Calculated properties

rhombohedral perovskite LaAlO3, +2.25% uniaxial deformation along [11-20] by PBE0 → calculated direct gap Eg,dir 5.938 eV; vs experiment: unstrained LaAlO3 (R-3c): band gap 5.6 eV (single crystal, optical measurement)
YSn3 in Fm-3m by r²SCAN+D3(BJ)+SOC → DOS near EF (about ±0.2 eV) 0.661 states/eV per atom, average Fermi velocity 6.192 10⁵ m/s
TaNbC2 in Imm2 by PET-MAD-S 1.6 (machine-learned potential) → G_VRH 89.74 GPa, VRH Young's modulus 238.3 GPa, Voigt-Reuss-Hill Poisson ratio ν_VRH 0.328, longitudinal sound velocity vl (polycrystalline) 5.743 km/s, aggregate shear-wave velocity VS 2.906 km/s, Debye temperature ΘD from the average sound velocity 428.0 K
half-Heusler MgAuSn in F-43m by DFT-r2SCAN → frequency of the lowest Γ-point optical mode (negative values denote imaginary frequencies) 132.9 cm-1
GeSiO4 in P-3m1, external pressure of 6 GPa by MACE-MPA-0+D3(BJ) (machine-learned potential) → cell volume per atom 18.2 Å³ per atom
Fe2PtPdNi4 in Amm2, ε = -1.5% along [001], all other strain components zero by DFT-PBEsol → mean nearest-neighbour distance 2.464 Å, minimum distance from Fe to its nearest neighbors 2.445 Å, first-shell Fe bond distance (max.) 2.650 Å
TiO2(B) in C2/m by PBE0 → calculated direct gap Eg,dir 5.342 eV; vs experiment: TiO2 (anatase, I41/amd): smallest direct gap 3.5 eV
Cr3AlN in Pm-3m by MACE-MPA-0 (machine-learned potential) → bulk elastic modulus 217 GPa
Fe4AsP in P4mm by SCAN → DOS near EF (about ±0.4 eV) 0.674 states/eV per atom, largest local magnetic moment (spin contribution) 2.565 μ_B
InGaZnO4 in R3m, ε_biax = -0.75% in the (0001) plane by PET-OMAD-S+D3(BJ) (machine-learned potential) → cell volume per atom 11.4 Å³ per atom
rutile-type MgH2, external pressure of 4 GPa by DFT-r2SCAN → average electron effective mass 0.52 m₀
IrCo7 in P-6m2, ε_biax = +3% in the (0001) plane by PET-OMat-S (machine-learned potential) → elastic strain energy 24.44 meV/atom, avg. in-plane stress (+ = tension) 10.59 GPa